When monoclinic FeBe$_2$Si$_2$ in C2/m, #12 is calculated with r2SCAN, the mean atomic volume is 11 A^3/atom.
We ran r2SCAN on rhombohedral ScFe$_6$Sn$_2$Ge$_2$ in R$\bar{3}$m, #166 and found that its largest atom-resolved magnetic moment is 2.69 Bohr magnetons, its saturation magnetic polarisation J$_s$ is 0.00 T, its absolute value of the spin polarization at E$_F$ is 0.0 % and its min(E$_{non}$-FM) − E$_{FM}$ is -30 meV per magnetic atom.
We ran AFQMC on cohesion (with the RPA's size correction) on RbNaO in P4/nmm and found that its atomisation energy per atom calculated with AFQMC is 2.79 eV atom⁻¹ and its correlation share of E$_{coh}$ is 54 %.
When P in Cmmm is calculated with r²SCAN+rVV10, the D$_{calc}$ is 3.38 g/cm^3, the energy above the lowest-energy combination of other phases is 235 meV/atom, the cohesive energy is 3.31 eV atom⁻¹ and the D(E$_F$) is 0.41 per eV per atom. Measurements on P (phase not stated) find a cohesive energy of 315 kJ/mol (heat of atomization). Measurements on P (yellow (white) phosphorus, I-43m) find a density of 1.82 g/cm³ (293 K).
We ran r2SCAN on tetragonal Ca$_2$Y$_2$BeN$_4$ in P4/nmm, #129 and found that its formation energy is -1.5 eV atom⁻¹.
We ran HSE06 on rhombohedral KMg$_4$P$_3$ in R$\bar{3}$m, #166 and found that its calculated band gap is 1.9 eV.
We ran r²SCANh on trigonal Ra$_2$LaBiO$_6$ in P$\bar{3}$m1, #164 and found that its calculated smallest direct gap is 3.03 eV, its D$_{calc}$ is 7.08 g/cm^3 and its energy above the lowest-energy combination of other phases is 268 meV/atom.
When rhombohedral Dy$_2$PdPt$_3$In$_2$ in R3m, #160 is calculated with PBE, the D$_{calc}$ is 13.14 g/cm^3, the energy above the lowest-energy combination of other phases is 33 meV/atom and the D(E$_F$) is 0.48 per eV per atom.
When monoclinic PrMn$_2$(AsO$_4$)$_3$ in C2/c, #15 is calculated with r2SCAN, the formation energy is -1.9 eV atom⁻¹.
When lambda-tantalum pentoxide in Pbam, #55 is calculated with HSE06, the calculated smallest direct gap is 3.75 eV. In the lab, Ta2O5 (Amm2) shows a band gap of 4.0 eV (powder, diffuse reflectance).
When rhombohedral Bi$_2$AlCrO$_6$ in R3, #146 is calculated with r²SCAN+U, the formation energy is -2.1 eV atom⁻¹.
We ran r2SCAN on CaMn2As2 in P-3m1 and found that its formation energy is -0.9 eV atom⁻¹.